Calculations on the (11-20) surface of O3-type NaCrS2 (space group R-3m) (5.3 Å film) with PBEsol yield a largest single-site spin moment (m_max) of 2.632 μB.
With PBEsol, we obtain for the (001) rock salt caesium iodide surface (11.5 Å thick film) an average distance from each atom to its closest neighbor of 3.795 Å, a slab thickness between the outermost nuclei of 7.624 Å and a minimum distance between any two atoms of 3.778 Å.
Calculations on the neutral O interstitial (O_i) in InGa3Al2N6 (space group P3m1, no. 156) (calculated in a cell of 36 atoms) with mBJ yield a calculated largest gap near EF of 2.125 eV and a calculated highest occupied to lowest unoccupied eigenvalue gap of 2.125 eV.
Calculations on a neutral missing O atom (V_O) (site 2 of 3) in GeSi3O8 (space group Cmmm, no. 65) (calculated in a cell of 24 atoms) with HSE06@PBE yield a calculated largest gap near EF of 4.234 eV and a calculated highest occupied to lowest unoccupied eigenvalue gap of 4.234 eV.
Calculations on a nanosheet of CoSBr (space group Pmmn, no. 59) (number of layers: 2) with WC yield a density of electronic states g(E) within roughly 0.2 eV on either side of the Fermi level of 0.362 states/eV per atom.
Calculations on the (11-20) CdHgSSe surface (space group R3m, no. 160) (4.2 Å thick film) with LDA yield an electron affinity χ of 4.32 eV.
Calculations on a nanosheet of beta-gallium monoselenide (number of layers: 3) with optB86b-vdW yield a calculated band gap Eg of 1.21 eV. When GaSe (P63/mmc) is measured, the band gap is 2.3 eV (film, 3 layers, 77 K, scanning tunnelling spectroscopy).
With PBE, we obtain for a neutral missing S atom (V_S) in a sheet of tungsten(IV) sulfide (WS2) (calculated in a cell of 36 atoms) a valence band maximum below the vacuum level of 5.67 eV.
Calculations on In4ScAlAs2N4 (space group P3m1, no. 156) with PET-MAD-S 1.6 (machine-learned potential) yield an elastic stiffness c44 of 28.41 GPa, a maximum zone-centre phonon frequency ω_max of the modelled cell of 556.1 1/cm and an alloy formation enthalpy from the P3m1 parent compounds In4ScAlN6 and In4ScAlAs6 of 236.6 meV per atom.
With SCAN, we obtain for a Zr-on-La substitution (Zr_La) in LaYAl4 (space group F-43m, no. 216) (sublattice concentration 1/4) an energy of substitution of 0.13 eV.
With PBE0@PBE, we obtain for SrCaH4 (space group Pmn21) a calculated band gap Eg of 4.74 eV.
With PBE, we obtain for a nanosheet of TaTiS2Se2 (space group C2/m, no. 12) (number of layers: 2) a density of electronic states g(E) within roughly 0.2 eV on either side of the Fermi level of 0.437 states/eV per atom.
With PBE, we obtain for In4GaP2As3 (space group Imm2, no. 44) a VRH shear modulus G of 29.61 GPa, a VRH Young's modulus of 75.20 GPa, a Poisson's ratio (Voigt–Reuss–Hill average) of 0.270, an estimated Vickers hardness (empirical correlation) of 4.471 GPa, a longitudinal sound velocity vl (polycrystalline) of 4.339 km s⁻¹ and a shear sound speed (polycrystalline) of 2.436 km s⁻¹.
With LDA, we obtain for a nanosheet of vanadium oxymonochloride (VOCl) (space group Pmmn, no. 59) (1 monolayer) a density of electronic states g(E) within roughly 0.2 eV on either side of the Fermi level of 0.869 states/eV per atom, a near-EF spin polarization of 98.87 % and a largest single-site spin moment (m_max) of 1.853 μB.
Calculations on the (010) MgCuAl2 surface (space group Cmcm, no. 63) (13.8 Å thick film) with r2SCAN (remark: doubtful: it includes the strain energy of another functional's geometry) yield a surface energy σ of 1.17 J/m^2.
Calculations on lanthanum orthoantimonate (LaSbO4) (space group Pbcn, no. 60) with MACE-MPA-0+D3(BJ) (machine-learned potential) (remark: without LO-TO splitting) yield a highest phonon wavenumber at q = 0 (without LO–TO splitting) of 686 1/cm.
Calculations on a sheet of MgSn3O4 (space group Cm) (1 layer) with HSE06@PBE yield a calculated minimum direct band gap of 1.093 eV.
Calculations on the (11-20) PtNiTe2 surface (space group R3m, no. 160) (5.8 Å thick film) with LDA yield a surface energy σ of 0.88 J/m^2.
Calculations on the neutral Li interstitial (Li_i) in Hf2Zr2SnS10 (space group P-3m1, no. 164) (relative to the pure elements, supercell of 45 atoms) with PBE (remark: doubtful: it includes the strain energy of another functional's geometry) yield a formation enthalpy of -1.46 eV.
Calculations on a Mn-on-Na substitution (Mn_Na) in TlNaF2 (space group R-3m, no. 166) (sublattice concentration 1/7) with PBEsol+U (remark: doubtful: the moment doesn't fit the electron count, so bands are partly filled on this k-mesh) yield a net magnetic moment of the simulation cell (spin only) of 4.889 μB and a largest single-site spin moment (m_max) of 4.652 μB.
With r2SCAN, we obtain for the (111) L12 Fe3Pt surface (space group Pm-3m, no. 221) (8.6 Å thick film) a near-EF spin polarization of -64.33 % and a largest single-site spin moment (m_max) of 3.172 μB.
With PBE0@PBE, we obtain for the (11-20) layered α-lithium aluminium oxide surface (5.6 Å thick film) a calculated band gap Eg of 5.88 eV.
Calculations on an Au-on-Mn substitution (Au_Mn) in MnHfO3 (space group R3c, no. 161) (sublattice concentration 1/8) with LDA yield an a-axis length of 5.269 Å, a unit cell dimension c of 14.25 Å, an average bond length at the dopant site (6 nearest neighbors) of 2.558 Å and a volume change per atom of 0.786 %.
With PBEsol, we obtain for Sn2Pb2SSe2Te (space group Pmmm, no. 47) a cell volume per atom of 27.9 Å3/atom.